Benchmark for Ba3MgNb2O9 (P-3m1)

Static dielectric constant: experiment: 32 (perovskite, ceramic, 2 mol% Mn added, at 9.9 GHz) | calculated: HSE06+D3 32.6; PBE+D3 42.9; DFT-PBE 54.5; DFT-PBEsol 41; PBE0 41.4; r2SCAN+rVV10 35; r2SCANh 37.4; revPBE+D3 43.5; DFT-HSE06 41.8; DFT (LDA) 35.4; r2SCAN+D3 35.8; r2SCAN0 34.7; BLYP 74.6; DFT-r2SCAN 39.1
Lattice constant c: experiment: 7.089 Å (hexagonal perovskite, ceramic, 298 K) | calculated: revPBE+D3 7.099 Å; DFT-r2SCAN 7.096 Å; DFT-HSE06 7.083 Å; PBE+D3 7.095 Å; HSEsol 7.024 Å; DFT (LDA) 6.992 Å; RPBE 7.218 Å; PBE0 7.082 Å; revPBE 7.199 Å; HSE06+D3 7.013 Å; DFT-PBEsol 7.059 Å; r2SCAN+rVV10 7.076 Å; DFT-PBE 7.147 Å; r2SCAN0 7.061 Å
Highest zone-center phonon (calculated without LO-TO splitting): experiment: 789 cm⁻¹ (Raman spectroscopy) | calculated: r2SCANh 802 cm⁻¹; DFT-PBE 754.4 cm⁻¹; DFT-r2SCAN 786 cm⁻¹; SevenNet-l3i5 (machine-learned potential) 749.5 cm⁻¹; BLYP 736.6 cm⁻¹